Benchmark for C2H18MgN2O12S2 (P-1)

Volume
- calculated, r2SCAN+rVV10: 8.22 Å³/atom
- experiment: 8.56 Å³/atom (293 K, diffraction)